First-principles data

Compound	Symmetry	System	Functional	Remark	Result	experimental value
RhZrGe₂	Pbam, orthorhombic	-	DFT (r2SCAN)	-	volume 16.5 A^3/atom	volume 16.56 Å³/atom (diffraction)
InIrLu	P-62m, hexagonal	-	DFT (r2SCAN)	-	G-modulus 36 GPa; elastic modulus 99 GPa	-
Ti₂AgNdO₆	Pmc2₁, orthorhombic	-	DFT (r2SCAN)	-	density 6.37 g/cm3; formation energy ΔE_cp relative to the most competing phases 5 meV per atom	-
V₂MgO₄	I4₁/amd, tetragonal	-	DFT (r2SCAN)	-	formation enthalpy -2.77 eV atom⁻¹	-
Bi₃Sr₃Ba₄KTe₃	R3, rhombohedral	-	r2SCAN+rVV10	-	formation enthalpy -1.49 eV atom⁻¹	-
Hg₂Rh₄Mg₅	I4/mmm, tetragonal	(0 0 1) surface plane	DFT (r2SCAN)	-	E_ads(O) from r2SCAN 1.28 eV	-
Ca18HfSn11O42	P1	-	DFT (r2SCAN)	-	net magnetic moment μ 0.00 μB per atom	-
Sc₈Si₄S₅	C2/m, monoclinic	-	DFT (r2SCAN)	-	volume 21.1 A^3/atom	-
La2Te2S	R-3m	-	HSE06+D3	-	net magnetic moment μ 0.00 μB per atom	-
K₂SiO₃	Cmce, orthorhombic	(0 0 1) surface plane	DFT (r2SCAN)	-	specific surface energy 0.33 J m-2	-
ReLiN₂	P6₃/mmc, hexagonal	elements: metals	DFT (r2SCAN)	-	minimum site-exchange energy of two unlike atoms 7.59 eV	-
V2O5	C2/m	-	r2SCAN+D4	-	volume 13.5 A^3/atom	V2O5 (Pmmn): volume 12.65 Å³/atom (diffraction)
La₂SrO₄	R-3m, rhombohedral	-	r2SCAN+U	-	volume 16.9 A^3/atom	-
Th₂YCN₂	P-3m1, trigonal	-	DFT (r2SCAN)	-	formation enthalpy -1.35 eV atom⁻¹	-
AlCuCs₂Cl₅F	P-1, triclinic	-	DFT (r2SCAN)	-	net magnetic moment μ 0.00 μB per atom	-
InVTiC	P6₃mc, hexagonal	-	DFT-PBEsol	-	volume 13.8 A^3/atom	-
V₁₀Si₃O₁₆	R-3m, rhombohedral	-	hybrid DFT (HSE06)	-	calculated band gap 2.89 eV	-
Al₄MgCaC₄	P-3m1, trigonal	-	DFT (r2SCAN)	-	bulk modulus 138 GPa	-
FeO	I4/mmm	-	r2SCAN+U+rVV10	-	largest local moment 3.37 Bohr magnetons; magnetisation μ_0M 0.00 T; energy of the lowest non-ferromagnetic order relative to the ferromagnetic state -54 meV per magnetic atom	FeO (Fm-3m): ordered moment 4.03 μB (for Fe, for the composition Fe₀.₉₉O, at 8 K, by neutron diffraction, on a powder)
InCuSiS₄	I-4, tetragonal	(0 0 1) surface plane	the study of adsorption in HSE06 (starting from r2SCAN+rVV10's structures)	-	hybrid-DFT (HSE06) adsorption energy for *H 1.43 eV	-
Ir₂BaSb₂	C2/c, monoclinic	-	r2SCAN+rVV10	-	density 10.24 g/cm3; formation energy ΔE_cp relative to the most competing phases 60 meV per atom; cohesive energy 5.17 eV atom⁻¹; N(E_F) 0.38 per eV per atom	-
geikielite (MgTiO3)	R-3	-	DFT (r2SCAN)	-	G-modulus 95 GPa; elastic modulus 242 GPa	-
AlNiNd	Pnma, orthorhombic	-	DFT (r2SCAN)	4f moments left out	net magnetic moment μ 0.00 μB per atom	AlNiNd (Fe2P type, P-62m): saturation moment per atom 0.533 μB (printed per rare-earth atom)
La15CuO24	I4/m	-	HSEsol	-	calculated direct band gap 2.66 eV; calculated band gap with SOC 2.65 eV; density 6.42 g/cm3; formation energy ΔE_cp relative to the most competing phases 32 meV per atom	-